DFT results

Compound	Space group	Case	Functional	Remark	Result	measured
orthorhombic ZnSb	Pbca	-	PET-OMat-S+D3(BJ) (machine-learned potential)	-	ΔHf 0.03 eV per atom	formation enthalpy -3.6 kcal/mol (298 K)
palladium selenide (PdSe2)	Pa-3	(001) surface, t_film = 12.5 Å	rev-vdW-DF2	-	near-Fermi-level density of states (DOS, window half-width ≈ 0.2 eV) 0.455 states/eV per atom	-
beta-RuP4(001) surface	-	t_film = 11.7 Å	PBE	-	calculated band gap 0.24 eV	bulk RuP4 (h, triclinic, P-1): band gap 0.64 eV (powder, 400 to 550 K, thermal gap, twice the resistivity activation energy, resistivity vs temperature)
ferroelectric NaNO2(100) surface	-	t_film = 7.1 Å	PBEsol	-	E_vac − E_VBM 5.54 eV	-
GeSb2Se4	R-3m	neutral Ge vacancy, 28-atom cell, from the pure elements	PBEsol	-	formation energy 1.05 eV	-
GeSiN2O	Cm	-	PBE	-	volume per atom 13.1 Å³ per atom	-
Sb2POCl	P4/nmm	-	SevenNet-0 (machine-learned potential)	-	volume per atom 22.2 Å³ per atom	-
intermetallic Ta3Pb	Pm-3n	Nb substituting for Ta, doped with 16.7% niobium	PBEsol	doubtful	near-Fermi-level density of states (DOS, window half-width ≈ 0.4 eV) 0.909 states/eV per atom	-
Ti2MgP2O10	P2_1/c	-	PBEsol	-	lattice parameter a 7.358 Å; b 7.424 Å; lattice parameter c 7.306 Å	a = 7.367, b = 7.385, c = 7.373 Å (powder X-ray diffraction, on the paper's own axes)
Ge3Sb6Se2STe9	-	freestanding sheet	LDA	doubtful: it includes the strain energy of another functional's geometry	ΔE_mix vs. isostructural 2D GeSb2SeTe3 and 2D GeSb2STe3 2.611 meV per atom	-
In4PAs3	R3m	S substituting for As (site 1 of 3), on 1 of 12 sublattice sites	r2SCAN	-	lattice parameter a 4.297 Å; lattice parameter c 41.91 Å; mean distance between the dopant and its 4 nearest neighbours 2.663 Å; relative variation of the volume per atom 0.523 %	-
β-Si3N4	-	-	HSE06	-	calculated maximum bandgap in the neighbourhood of the Fermi energy 5.794 eV; calculated energy gap between occupied and unoccupied states 5.794 eV	Si3N4 (amorphous): band gap 5.0 eV (298 K)